rhodochrosite (MnCO3) (R-3c): calculated and measured properties

### C44
| source | value | notes |
|---|---|---|
| HSE06 hybrid DFT | 40.2 GPa | calculated |
| r²SCAN+rVV10 | 44.7 GPa | calculated |
| optB88-vdW | 40.8 GPa | calculated |
| PBE+U | 35.3 GPa | calculated |
| optB86b-vdW | 40.9 GPa | calculated |
| DFT-LDA | 47.8 GPa | calculated |
| B3LYP | 38.3 GPa | calculated |
| DFT (PBEsol) | 40.2 GPa | calculated |
| DFT (PBE) | 33.2 GPa | calculated |
| r2SCAN meta-GGA | 42.2 GPa | calculated |
| RPBE | 27.6 GPa | calculated |
| PBE0 | 40.5 GPa | calculated |
| vdW-DF3-opt2 | 41.5 GPa | calculated |
| revPBE | 28.8 GPa | calculated |
| measured | 44.5 GPa | Brillouin scattering |

### Density
| source | value | notes |
|---|---|---|
| DFT (PBEsol) | 3.813 g/cm³ | calculated |
| HSE06 hybrid DFT | 3.68 g/cm³ | calculated |
| r2SCAN meta-GGA | 3.739 g/cm³ | calculated |
| DFT (PBE) | 3.633 g/cm³ | calculated |
| r²SCAN+U+rVV10 | 3.74 g/cm³ | calculated |
| r²SCAN+U | 3.69 g/cm³ | calculated |
| measured | 3.7 g/cm³ | rhombohedral, single crystal |
| measured | 3.6992 g/cm³ | rhodochrosite, 299 K, X-ray |
| measured | 3.6 g/cm³ | rhodochrosite, mean specific gravity of gem material |

### C66
| source | value | notes |
|---|---|---|
| revPBE | 46.3 GPa | calculated |
| DFT (PBEsol) | 59.3 GPa | calculated |
| rev-vdW-DF2 | 59.5 GPa | calculated |
| SCAN | 65.5 GPa | calculated |
| PBE0 | 61 GPa | calculated |
| HSEsol | 64.8 GPa | calculated |
| r²SCAN+U | 62.2 GPa | calculated |
| DFT (PBE) | 51.5 GPa | calculated |
| DFT-LDA | 68.2 GPa | calculated |
| HSE06 hybrid DFT | 60.6 GPa | calculated |
| r²SCAN+D4 | 62.9 GPa | calculated |
| r²SCANh | 64.1 GPa | calculated |
| r2SCAN meta-GGA | 61.5 GPa | calculated |
| vdW-DF-cx | 59 GPa | calculated |
| measured | 66 GPa | Brillouin scattering |